First-principles data

Crystal  Space group  System  Functional  Remark  Result  measured
chalcopyrite magnesium silicon arsenide  -  (110) surface plane, t_film = 12.6 Å  PBE+D3  -  CBM depth below vacuum 4.26 eV  -
Cs6ZnSe4  P63mc  -  PET-OMat-S (machine-learned potential)  -  G_Hill 7.50 GPa; isotropic Young's modulus in the Voigt–Reuss–Hill (VRH) scheme 19.22 GPa; single-crystal elastic constant C11 24.06 GPa; single-crystal elastic constant C12 9.27 GPa; single-crystal elastic constant C13 10.58 GPa; single-crystal elastic constant C33 22.69 GPa  -
ordered Ge0.25Si0.75O2  Cmmm  Si-site Bi (site 1 of 2), substitution level 1/12  DFT (r2SCAN)  -  net magnetic moment of the simulation cell (spin only) 1 μ_B; largest atomic spin magnetic moment 0.215 μ_B  -
Y2GeSiO7  Cm  -  DFT (PBEsol)  -  lattice parameter along the a axis 6.918 Å; b lattice parameter 9.044 Å; unit-cell parameter c 4.845 Å  -
hexagonal tungsten disilicide  P6222  neutral vacant W site, in the tungsten-rich limit, using a cell of 27 atoms  optB88-vdW  doubtful: it includes the strain energy of another functional's geometry  defect formation energy 1.44 eV  -
MgNSe3  R-3  isolated sheet, 1L  PET-OMat-S (machine-learned potential)  doubtful: it includes the strain energy of another functional's geometry  ΔHf 0.04 eV atom⁻¹  -
platinum disulfide (PtS2)  P-3m1  isolated sheet, 1L  PBE+D3(BJ)  -  energy of cleavage 0.58 J/m^2  -
ordered Hf0.5Zr0.5N  P-6m2  N-site P (site 2 of 4), x_P = 4.17%  DFT (PBE)  -  average DOS within approximately ±0.4 eV of the Fermi level 0.268 states/eV per atom  -
ordered Cs0.5Li0.5Br0.75Cl0.25  P4mm  -  revPBE+D3(BJ)  -  me* 0.38 mₑ  -
Cu3Se2  Cm  neutral vacant Cu site (7-fold site), 30-atom simulation cell  DFT (r2SCAN)  doubtful  average DOS within approximately ±0.4 eV of the Fermi level 0.603 states/eV per atom  -
krutaite (copper diselenide)  -  Cu-site Ni, substitution level 1/8  DFT (PBEsol)  -  average DOS within approximately ±0.4 eV of the Fermi level 0.554 states/eV per atom  -
B-tantalum pentoxide  -  (001) surface plane, t_film = 8.0 Å  optB86b-vdW  -  CBM depth below vacuum 5.47 eV  Ta2O5 (phase not stated): electron affinity = 3.3 eV
RuPd2NiGe2  P-4m2  (001) surface plane, t_film = 6.5 Å  DFT (PBE)  -  average DOS within approximately ±0.2 eV of the Fermi level 1.188 states/eV per atom  -
GaS  P-6m2  sheet, 2 layers  PBE+D3(BJ)  -  ionisation energy 5.98 eV  GaS (P63/mmc): ionisation energy = 6.5 eV (ultraviolet photoemission in ultrahigh vacuum)
Ti3CN2  P-3m1  neutral C self-interstitial, 24-atom simulation cell  SCAN  -  average DOS within approximately ±0.4 eV of the Fermi level 0.350 states/eV per atom  -
ordered Sb2S1.5Te1.5  Cm  -  HSE06@PBE  doubtful: the gap is so narrow that the bands may be crossed or inverted  computed minimum direct energy gap 0.108 eV  -